Calculated properties

Ti2Sn2MoSe10, two-dimensional structure
functional: DFT (LDA)
work function: 5.75 eV

monoclinic HfTiIr2Si4 in #6, at a pressure of 1.5 GPa
functional: DFT (r2SCAN)
volume: 14.6 Å³ per atom

rock-salt SiC, (001) in-plane biaxial strain of +2%
functional: DFT (PBE)
density of states within about 0.2 eV of the Fermi level: 0.152 states/eV per atom
mean Fermi velocity: 5.050 10⁵ m/s
energy relative to the unstrained cell: 8.003 meV/atom
mean in-plane stress, positive in tension: 7.658 GPa

orthorhombic VW in #65
functional: DFT (PBE)
volume: 14.8 Å³ per atom

hexagonal Li8GeO6 in #185, -1% [1-100] uniaxial strain
functional: PET-OMat-S (machine-learned potential)
energy relative to the unstrained cell: 0.361 meV/atom
uniaxial stress, positive in tension: -1.224 GPa

monoclinic AlInN2 in #8, (001) in-plane biaxial strain of +0.75%
functional: hybrid DFT (HSE06)
calculated band gap: 2.33 eV
lab value: Al0.5In0.5N (alloy, wurtzite, P63mc): optical gap 2.56 eV (film, sputtered on sapphire, degenerate n-type 10^20-10^21 cm-3, Burstein-Moss shifted)

BiSbTe3, two-dimensional structure, -0.75% in-plane uniaxial strain perpendicular to the shortest lattice vector
functional: DFT (PBEsol)
lattice constant a: 4.285 Å
lattice constant b: 7.382 Å
mean distance to the nearest neighbour: 3.015 Å
height between the outermost atoms: 7.483 Å
shortest distance from Te to its first shell of neighbours: 2.950 Å
longest distance from Te to its first shell of neighbours: 3.199 Å

tetragonal CaPdCdGa2 in #129
functional: DFT (PBEsol)
volume: 20.1 Å³ per atom

rhombohedral PbZnSeTe in #160
functional: MACE-MPA-0 (machine-learned potential)
formation energy: -0.40 eV per atom

hexagonal Nb2NiCo3 in #194
functional: DFT (r2SCAN)
volume: 12.4 Å³ per atom

Mg in Im-3m
functional: DFT (r2SCAN)
volume: 22.6 Å³ per atom
lab value: Mg (P63/mmc): volume 23.79 Å³/atom (diffraction)

cubic WCo2Al in #225
functional: DFT (PBEsol)
volume: 12.4 Å³ per atom

monoclinic ZrIr3Si3Ge in #6
functional: DFT (PBE)
volume: 16.0 Å³ per atom

RuPdGe2 in Pmn21
functional: RPBE
calculated band gap: 0.00 eV

monoclinic Sc4GeO8 in #12
functional: DFT (LDA)
volume: 11.4 Å³ per atom

cubic RhAl2 in #225, in the PtAl2 lattice
functional: DFT (PBEsol)
density of states within about 0.2 eV of the Fermi level: 0.490 states/eV per atom
mean Fermi velocity: 7.930 10⁵ m/s

D03 Mn3Ge
functional: DFT (r2SCAN)
remark: doubtful
volume: 12.9 Å³ per atom

trigonal HgO in #154, (0001) in-plane biaxial strain of -0.75%
functional: MACE-MPA-0+D3(BJ) (machine-learned potential)
remark: without LO-TO splitting
highest zone-center phonon: 552 cm⁻¹

bcc Ta
functional: PBE+rVV10L
density of states within about 0.2 eV of the Fermi level: 1.338 states/eV per atom
mean Fermi velocity: 5.943 10⁵ m/s
shear modulus (Hill average): 67.93 GPa
Young's modulus (Hill average): 183.1 GPa
elastic constant C11: 272.4 GPa
elastic constant C12: 164.7 GPa
lab value: shear modulus 69 GPa (0 K), Young's modulus 190 GPa, C11 267 GPa (single crystal, 300 K), C12 161 GPa (bcc, single crystal, 298 K)

rhombohedral In4Al4P4Sb3As in #160, (0001) in-plane biaxial strain of +1%
functional: DFT (LDA)
remark: doubtful: the gap is so narrow that the bands may be crossed or inverted
calculated band gap: 0.10 eV

tetragonal La2NiIn8 in #123
functional: DFT (PBE)
volume: 25.4 Å³ per atom

trigonal GaAlSb2 in #156
functional: PBEsol+D3(BJ)
volume: 27.9 Å³ per atom

LiInO2 in I41/amd, at 10 GPa
functional: rSCAN
remark: doubtful
hole mass (harmonic mean over directions): 0.829 m_e

CsScHf2O6 in P4/mmm, on the lattice of CsYHf2O6
functional: DFT (PBE)
calculated smallest direct gap: 2.039 eV

rhombohedral CdGePAs in #160
functional: DFT (PBEsol)
density of states within about 0.2 eV of the Fermi level: 0.198 states/eV per atom

monoclinic PdNiSi2 in #4
functional: DFT (LDA)
volume: 12.4 Å³ per atom

trigonal SnSi3 in #156
functional: DFT (r2SCAN)
density of states within about 0.4 eV of the Fermi level: 0.139 states/eV per atom

simple cubic Bi in Pm-3m
functional: PBE+D3
remark: doubtful
mean Fermi velocity: 17.20 10⁵ m/s

trigonal WMoS2Se2 in #156, uniaxial ε_[11-20] = +2%, ε⊥ = 0
functional: DFT (PBEsol)
calculated smallest direct gap: 1.353 eV
lab value: WMoS2Se2 (alloy, P63/mmc): optical gap 1.74 eV (nanostructure, UV-Vis absorbance)

rhombohedral MgZnSn2O6 in #146
functional: SevenNet-l3i5 (machine-learned potential)
volume: 11.8 Å³ per atom

tetragonal KSnO3 in #99, [100]–[001] shear strain: +1.8%
functional: DFT (r2SCAN)
mean distance to the nearest neighbour: 2.149 Å
shortest distance from Sn to its first shell of neighbours: 1.944 Å
longest distance from Sn to its first shell of neighbours: 2.028 Å

zircon-type ThGeO4, -3% [100] uniaxial strain
functional: DFT (PBEsol)
calculated band gap: 3.70 eV